{"compound": "CsMnFeS3", "space_group": "C2221", "method": "r²SCAN+rVV10", "volumetric mass density [g/cm^3]": 3.92, "energy above the convex hull of competing phases [meV atom⁻¹]": 54, "atomization energy per atom [eV/atom]": 4.11}
{"compound": "tetragonal AuCsI3", "space_group": "I4/mmm, No. 139", "method": "HSE", "theoretical minimum direct band gap [eV]": 1.08, "experiment": "band gap 1.31 eV"}
{"compound": "CrNaF4", "space_group": "P2_1/c, No. 14", "method": "r²SCAN+U", "volumetric mass density [g/cm^3]": 3.36, "energy above the convex hull of competing phases [meV atom⁻¹]": 10}
{"compound": "U3CaK4O12", "space_group": "Im-3m, No. 229", "method": "GGA-PBE", "volumetric mass density [g/cm^3]": 5.61, "energy above the convex hull of competing phases [meV atom⁻¹]": -21, "atomization energy per atom [eV/atom]": 5.93}
{"compound": "Zn2AuIrLi2", "space_group": "P-3m1, No. 164", "method": "r²SCAN", "ΔHf [eV/atom]": -0.4}
{"compound": "AuRb2F4", "space_group": "P2_1/c, No. 14", "method": "GGA-PBE", "maximum local magnetic moment [μ_B]": 0.52, "spontaneous magnetization [T]": 0.07, "energy of the lowest non-ferromagnetic order relative to the ferromagnetic state [meV per magnetic atom]": 0.0}
{"compound": "CrCs2Se2", "space_group": "Ibam, No. 72", "method": "GGA-PBE", "atomic volume [Å³/atom]": 37}
{"compound": "C3H4O2Se", "space_group": "P-1, No. 2", "method": "r²SCAN+rVV10", "theoretical energy band gap [eV]": 3.3}
{"compound": "Ga4B9N9Se4", "space_group": "R-3m, No. 166", "method": "r²SCAN+rVV10", "net spin moment [μB/atom]": 0.0}
{"compound": "Cu3SbS4", "space_group": "Pmn21", "method": "r²SCAN", "ΔHf [eV/atom]": -0.3, "experiment": "Cu3SbS4 (I-42m): formation enthalpy -248 kJ/mol (powder, 298 K, EMF)"}
{"compound": "Sr2MnNbO6", "space_group": "I4/mmm", "method": "r²SCAN", "theoretical energy band gap [eV]": 0.5}
{"compound": "CuI3O9", "space_group": "P6_3, No. 173", "method": "r²SCAN+rVV10", "ΔHf [eV/atom]": -0.4}
{"compound": "AlCuPN3", "space_group": "C222_1, No. 20", "method": "PBEsol, at 300 K with vibrations", "mean atomic volume at T = 300 K from the PBEsol functional with lattice vibrations [Å³/atom]": 9.87}
{"compound": "V2KO5", "space_group": "Cc, No. 9", "method": "HSE", "theoretical energy band gap [eV]": 3.2}
{"compound": "TcFeF7", "space_group": "Cm, No. 8", "method": "r²SCAN+U", "volumetric mass density [g/cm^3]": 3.73, "energy above the convex hull of competing phases [meV atom⁻¹]": 63}
{"compound": "ordered Cs0.8Rb0.2I", "space_group": "I4/m, No. 87", "method": "r²SCAN", "ΔHf [eV/atom]": -1.8}